1. Cu₂SiTeSe₂ in Imm2: r2SCAN incompressibility 67 GPa
2. MgSnN2 in Pna21, interstitial Zn: r2SCAN Δμ_tot of the cell upon incorporation of a single Zn atom 0.00 μB
3. InAu₂Pr in Fm3̄m: r2SCAN enthalpy of formation -0.75 eV per atom
4. Be₂ZnTe₃ in Cc: DD-r²SCANH with spin-orbit coupling calculated band-gap energy 2.79 eV
5. Ta₃ScN₆ in P2₁/m, neutral N vacancy, N-rich: r2SCAN defect formation energy 0.21 eV
6. La₄SrSi₃O₁₃ in P3̄: HSE06 calculated smallest direct gap 6.47 eV
7. Pt₇Rh₁₆Sc in Cm: r2SCAN magnetic moment per atom 0.00 Bohr magnetons per atom
8. HfGeS in P4/nmm: r²SCAN+rVV10 atomic volume 17.2 Å3/atom [expt.: volume 17.25 Å³/atom (diffraction)]
9. pyrochlore thulium titanate: HSE06 ρ 7.29 g/cc, decomposition energy ΔEd (compound minus competing phases) 12 meV/atom [expt.: density 7010 kg/m³]
10. Ge₃As₂Se₆ in R3̄m: the study of doping limits (r²SCAN+rVV10, against HSE06's band edges) n-type doping limit below the conduction band minimum 0.81 eV, p-type doping limit relative to the valence band maximum -0.05 eV
11. NiMo₃ in Pm3̄n, (3 2 1)-oriented surface, no spin: r2SCAN E_vac − EF 4.17 eV
12. CoTiO3 in R-3: r2SCAN degree of elongation of the equilibrium particle shape 1, Wulff shape flatness 1.47, weighted surface energy of the Wulff shape 1.103 J m⁻², ΔEf (5 nm particle) -2.375 eV per atom, equilibrium morphology sphericity 0.92
13. TiZnAl2 in P4/mmm: r²SCAN+rVV10 ρ 4.65 g/cc, atomisation energy per atom 3.95 eV per atom, electronic density of states at the Fermi level N(EF) 0.299 per eV per atom
14. CdDy₄ in I4/mmm: r2SCAN (remark: 4f moments left out) maximum atomic magnetic moment μ_max 0.28 μB, magnetization 0.08 T, spin polarization ratio at the Fermi energy (absolute value) 17 %
15. Ti2NbSi in Cmcm: RPBE (remark: −3.21 eV on another face) RPBE ΔE_ads(*O) -2.771 eV
16. SnHgAg₂Te₂S₂ in C2: r²SCAN+rVV10 Wulff shape flatness 1.223, surface area fraction of the dominant form on the equilibrium crystal shape 26 %, weighted surface energy of the Wulff shape 0.39 J m⁻²
17. VCdCuO₄ in Cmcm: derived from HSE06, and from the study of self-trapping (r²SCAN, with the carrier's self-interaction removed), with any spin-orbit correction calculated energy gap, corrected for any spin-orbit coupling, minus the depth of the self-trapped electron state below the CBM 1.64 eV
18. CoZrP in Pnma: r²SCAN+rVV10 incompressibility 210 GPa
19. BaP₃ in C2/m: r2SCAN atomic volume 25.0 Å3/atom
20. MoTa₄C₄ in I4/m: r²SCAN, for its lowest face E_surf 2.05 J m⁻², Φ 3.72 eV
21. Ga₁₄Sr₁₂O₃₃ in I4̄, (1 2 1)-oriented surface: r2SCAN surface formation energy 0.95 J m⁻²
22. layered perovskite rubidium tetrafluoromanganate(II): r²SCAN+U ρ 4.03 g/cc, decomposition energy ΔEd (compound minus competing phases) -4 meV/atom [expt.: density 3.95 g/cm³ (K2NiF4 type, 293 K, pycnometry)]
23. ZnBeGe₂As₄ in I4̄: HSE06 atomic volume 21.2 Å3/atom
24. TaAl₆Lu₁₇O₃₆ in P1: r2SCAN (remark: the magnetic order is undecided) maximum atomic magnetic moment μ_max 0.74 μB, magnetization 0.03 T, energy of the lowest non-ferromagnetic order relative to the ferromagnetic state 0.0 meV per magnetic atom